Calculations on tetragonal LaInO [P4/nmm, no. 129] with MACE-MPA-0 (machine-learned potential) yield a formation energy per atom of -2.21 eV/atom. With PET-OMAD-S (machine-learned potential), we obtain for cubic CuIn<sub>2</sub> [Fm-3m, no. 225] a formation energy per atom of -0.03 eV/atom. Calculations on cubic MgScPtAu [F-43m, no. 216] with optPBE-vdW yield a formation energy per atom of -0.94 eV/atom. Calculations on tetragonal Cd<sub>3</sub>SnTe<sub>4</sub> [I-42m, no. 121] with PBEsol yield a formation energy per atom of -0.24 eV/atom. Calculations on monoclinic Ga<sub>2</sub>S<sub>3</sub> [Cm, no. 8] with r²SCAN+D4 yield a formation energy per atom of -0.87 eV/atom. When Ga2S3 (Cc) is measured, the formation enthalpy is -516 kJ/mol (298 K, thermochemical tables). Calculations on trigonal DyMn<sub>2</sub>O<sub>6</sub> [P-31m, no. 162] with r2SCAN yield a formation energy per atom of -2.45 eV/atom. Calculations on monoclinic ordered Mg<sub>0.75</sub>Cd<sub>0.25</sub>O [C2/m, no. 12] with MACE-MPA-0 (machine-learned potential) yield a formation energy per atom of -2.36 eV/atom. With PBEsol, we obtain for rhombohedral Ba<sub>2</sub>PdGe [R3m, no. 160] a formation energy per atom of -0.63 eV/atom.